BaSr2CaS4 (space group Cmmm)
functional: HSE06
calculated smallest direct gap: 3.276 eV
hole effective mass (harmonic mean over directions): 0.537 m_e

orthorhombic Co2OS (space group #59)
functional: mTASK
remark: doubtful: a missing or small moment may come from starting with too little spin, or none
electronic DOS in a window of about ±0.2 eV centered on the Fermi energy: 0.321 states/eV per atom

tetragonal LaNd2SnO (space group #123), (001) in-plane biaxial strain of -1%
functional: PBEsol
remark: doubtful: the cells may be in different spin or electronic states, so their differences needn't come from the stated change
magnetic moment per atom: 1.58 Bohr magnetons per atom

monoclinic Cd3Be2STe4 (space group #8), [010], [100] shear strain component = +1.5%
functional: HSE06
calculated bandgap: 1.99 eV

monoclinic ZrPd2NiSi4 (space group #6), (100) in-plane biaxial strain of +2.25%
functional: PBEsol
electronic DOS in a window of about ±0.2 eV centered on the Fermi energy: 0.385 states/eV per atom
elastic strain energy: 8.414 meV atom⁻¹
average in-plane stress (σ_xx + σ_yy)/2 (tensile > 0): 4.229 GPa

hexagonal InBi2 (space group #191), +1.6% [1-100] uniaxial strain, lateral dimensions fixed
functional: SCAN
electronic DOS in a window of about ±0.2 eV centered on the Fermi energy: 0.501 states/eV per atom

C8H9ClN2O3 (space group P-1)
functional: r2SCAN+D3(BJ)
cell volume per atom: 10.1 A^3/atom

SrPdSe (space group I41md)
functional: PBEsol
cell volume per atom: 23.0 A^3/atom

half-Heusler TiPtGe, [001], [110] shear strain component = +3.6%
functional: MS2
hole effective mass (harmonic mean over directions): 0.642 m_e

rhombohedral AgZnSeH (space group #166)
functional: HSE06
cell volume per atom: 17.3 A^3/atom

hexagonal ZnWN2 (space group #194)
functional: r2SCAN
electron effective mass m*: 0.46 m_e

CaPb2Hf3O9 (space group Cmmm), at 1.5 GPa
functional: r2SCAN
unit-cell edge length a: 5.797 Å
lattice parameter b: 17.35 Å
c-axis lattice parameter: 4.082 Å
crystal density: 9.175 g/cm³
mean NN distance: 2.178 Å
shortest Hf nearest-neighbour distance: 2.034 Å

La4AuAg2In (space group R-3m)
functional: optB88-vdW
remark: doubtful: it includes the strain energy of another functional's geometry
E_f: -0.45 eV per atom

MgGeP2 (space group I-42d)
functional: MS2
calculated smallest direct gap: 1.804 eV
measured: MgGeP2 (sphalerite, F-43m): band gap 2.0 eV

rhombohedral Hf2Zr2NbN5 (space group #166)
functional: r2SCAN
E_f: -1.76 eV per atom

tetragonal YScCu2O2Se2 (space group #99)
functional: PBEsol
E_f: -1.96 eV per atom

cubic TlMnF3 (space group #221), -2% [001] uniaxial strain
functional: PBEsol+SOC
maximum local spin moment: 4.471 μ_B
highest atom-resolved orbital moment m_L in absolute value: 0.001 μ_B
measured: unstrained TlMnF3 (Pm-3m): ordered moment 4.9 μB (for Mn, neutron powder diffraction)

LaY5Sb6 (space group C2/m)
functional: PBEsol
electronic DOS in a window of about ±0.4 eV centered on the Fermi energy: 0.177 states/eV per atom

Co3PtNi2 (space group P2/m), +1.5% uniaxial strain along [010]
functional: PBEsol
longest Co bond length in the first coordination shell: 2.583 Å
mean transverse strain ε_trans: -0.396 %

tetragonal Sr2Sc2O5 (space group #123), -3% [100] uniaxial strain, lateral dimensions fixed
functional: rigid-ion Morse (force field)
elastic strain energy: 9.316 meV atom⁻¹
uniaxial stress (tension positive): -6.714 GPa

monoclinic CoAg3Cu4 (space group #10)
functional: LDA
electronic DOS in a window of about ±0.2 eV centered on the Fermi energy: 0.608 states/eV per atom
spin polarization near the Fermi level: -51.61 %
maximum local spin moment: 1.472 μ_B

tetragonal Ti8NiZn3 (space group #123)
functional: r2SCAN+rVV10
E_f: -0.22 eV per atom

orthorhombic BaAu (space group #62), +1.5% [010] uniaxial strain
functional: LDA
cell volume per atom: 30.8 A^3/atom
measured: unstrained BaAu (Pnma): volume 32.83 Å³/atom (diffraction)

trigonal UBi2O6 (space group #164)
functional: PBEsol
minimum optical phonon frequency ω_min at the Γ point (imaginary modes negative): 65.61 cm^-1
average high-frequency dielectric constant: 7.835
zero-frequency electronic refractive index (directional average): 2.799
extraordinary minus ordinary refractive index: -0.024